First-principles data

1. monoclinic RbCrSnSe4 in #6: r²SCAN+rVV10 convex hull distance ΔE_hull 0.0 meV atom⁻¹, cohesive energy 3.57 eV atom⁻¹, ρ_calc 4.70 g/cc, spin-orbit-corrected formation energy per atom -0.871 eV atom⁻¹
2. monoclinic C16H14BN6Tl in #4: r²SCAN+rVV10 mean atomic volume 10 Å³/atom
3. Y5AlBi2 in Pnma: r²SCAN+rVV10 Al-site Vzz 1.07 ×10²¹ V/m², asymmetry parameter η of the Al EFG tensor 0.11, absolute value of the nuclear quadrupole coupling constant of aluminum 3.79 MHz, highest Al NQR frequency 1.13 MHz, Bi-site Vzz 11.3 ×10²¹ V/m², asymmetry parameter η of the Bi EFG tensor 0.43
4. Cu2WSe4 in P-42m: r²SCAN+rVV10 elastic modulus c11 95.0 GPa, elastic modulus c12 14.5 GPa, elastic modulus c13 9.2 GPa, elastic modulus c33 29.0 GPa, elastic modulus c44 9.2 GPa, elastic modulus c66 19.8 GPa
5. monoclinic LiGd(CO3)2 in #15: DFT-r2SCAN mean atomic volume 10 Å³/atom
6. monoclinic Cr3Te2S2 in #12: DFT-r2SCAN Te-site Vzz -9.04 ×10²¹ V/m², asymmetry parameter η of the Te EFG tensor 0.39, S-site Vzz 1.92 ×10²¹ V/m², asymmetry parameter η of the S EFG tensor 0.20, absolute value of the nuclear quadrupole coupling constant of sulfur 3.22 MHz, highest S NQR frequency 1.62 MHz
7. tetragonal Cs3NiF7 in #127: r²SCAN+U formation enthalpy -2.5 eV atom⁻¹
8. Rb3Ac3PuO8 in R-3m: DFT-r2SCAN modulus of the Pu atomic spin moment with SO coupling 3.40 μB, total spin magnetic moment with spin-orbit coupling 3.83 μB per formula unit
9. MgTe in Pmmn: DFT-HSE06 calculated energy band gap 3.2 eV [measured: MgTe (phase not stated): band gap = 3.5 eV (approximate value)]
10. PuNi4Cd in F-43m: DFT-r2SCAN DOS(EF) 0.89 per eV per atom
11. orthorhombic FrCeAuS3 in #63: r²SCAN + spin-orbit coupling SOC-corrected r2SCAN band gap 0.75 eV
12. monoclinic Li3NiCo2O6 in #12: r²SCAN+U formation enthalpy -1.6 eV atom⁻¹
13. trigonal LiBa2TcH6 in #164: DFT-r2SCAN effective hole mass parallel to the ab plane 6.4 m_e, effective mass of holes in the c direction 18 m_e
14. tetragonal Cu9GaAl2 in #123: DFT-r2SCAN nearest-neighbour spacing d(Cu–Cu) 2.56 Å, nearest-neighbour bond length d(Cu–Al) 2.57 Å, nearest-neighbour bond length d(Cu–Ga) 2.57 Å
15. In7AlAs8 in F-43m: r²SCAN+rVV10 shifted to the HSE06 gap refractive index n (λ → ∞) 3.33, electronic contribution to the dielectric constant 11.1, RI at 589 nm 3.77, direct absorption edge (α = 1 μm⁻¹) 0.76 eV, calculated E_onset − Eg 0.06 eV, direct absorption edge (α = 10 μm⁻¹) 2.22 eV
16. tetragonal Cu2HgSnS4 in #121: HSE06 + spin-orbit coupling conduction-band effective mass along the lightest axis 0.11 m_e, me* (heaviest direction) 0.13 m_e, density of states effective mass for electrons 0.12 m_e, 300 K effective density of conduction-band states NC 9.9e+17 cm^-3, hole effective mass 0.72 m_e, effective mass of holes mh along the lowest-mass direction 0.60 m_e
17. tetragonal Sc2TiIr5B2 in #127: DFT-r2SCAN plasma frequency 3.46 eV, root-mean-square Fermi velocity 5.16 ×10⁵ m/s, bulk resistivity × electron mean free path 22.7 ×10⁻¹⁶ Ω m², minimum plasma frequency 0.77 eV, maximum plasma energy ħω_p 5.89 eV, ρλ product along the best axis 8.00 ×10⁻¹⁶ Ω m²
18. trigonal Sc3CuGa2 in #164: DFT-r2SCAN formation enthalpy -0.5 eV atom⁻¹
19. BaCoOS in Cmcm: r²SCAN shifted to the HSE06 gap direct absorption edge (α = 1 μm⁻¹) 3.33 eV, calculated E_onset − Eg 0.21 eV, direct absorption edge (α = 10 μm⁻¹) 3.53 eV, linear absorption coefficient (direct transitions, 589 nm) 0.00 per μm, photovoltaic efficiency limit of a 0.5 μm film from direct optical transitions 2.1 %
20. monoclinic Rb2SrCd2S4 in #12: r²SCAN+rVV10 mean atomic volume 28 Å³/atom
21. ZrFeRh4Zn2 in P4/mmm: DFT-r2SCAN ⟨q_Bader⟩(Zr) 1.71 e, ⟨q_Bader⟩(Fe) 0.72 e, ⟨q_Bader⟩(Rh) -0.76 e, ⟨q_Bader⟩(Zn) 0.31 e
22. SrS2 in C2/c: r²SCAN+rVV10 ⟨q_Bader⟩(Sr) 1.54 e, ⟨q_Bader⟩(S) -0.77 e
23. La2Pd3Sn2 in C2/m: DFT-r2SCAN optical absorption per unit volume of a small spherical particle in water between 400 and 700 nm 18 μm²/μm³, optical absorption per unit volume of a small spherical particle in water between 700 and 1350 nm 5.1 μm²/μm³
24. triclinic Ga3Al2 in #2: DFT-r2SCAN compression modulus 69 GPa
25. trigonal LaRhIrO6 in #163: DFT-r2SCAN effective hole mass parallel to the ab plane 3.1 m_e, effective mass of holes in the c direction 9.2 m_e
26. CuFeP2O7 in P1: DFT-HSE06 calculated energy band gap 0.7 eV
27. tetragonal BaSr2SbN in #123: r²SCAN+rVV10 Ba-site Vzz -30.0 ×10²¹ V/m², asymmetry parameter η of the Ba EFG tensor 0.00, absolute value of the nuclear quadrupole coupling constant of barium 171 MHz, highest Ba NQR frequency 85.5 MHz, Sr-site Vzz -20.7 ×10²¹ V/m², asymmetry parameter η of the Sr EFG tensor 0.01
28. monoclinic NiH2I2 in #12: r²SCAN+U+rVV10 electron effective mass along the a axis 1.5 m_e, electron effective mass me* along the b direction 4.1 m_e
29. orthorhombic BaAg2ZnIn in #44: DFT-r2SCAN optical absorption per unit volume of a small spherical particle in water between 400 and 700 nm 27 μm²/μm³, optical absorption per unit volume of a small spherical particle in water between 700 and 1350 nm 4.3 μm²/μm³
30. orthorhombic Tl4PbI6 in #55: DFT-r2SCAN r2SCAN gap without SOC 2.59 eV [measured: band gap = 2.35 eV (295 K, optical absorption edge)]
31. monoclinic TlAuBr2Cl2 in #15: r²SCAN+rVV10 average QTAIM atomic volume of Tl 30.7 Å3, average QTAIM atomic volume of Au 21.1 Å3, average QTAIM atomic volume of Br 32.3 Å3, average QTAIM atomic volume of Cl 27.6 Å3
32. trigonal Mg6Pd10Cu in #162: DFT-r2SCAN L* 80, CIELAB a* 1, CIE b* 5, chroma in the CIE L*a*b* colour space 6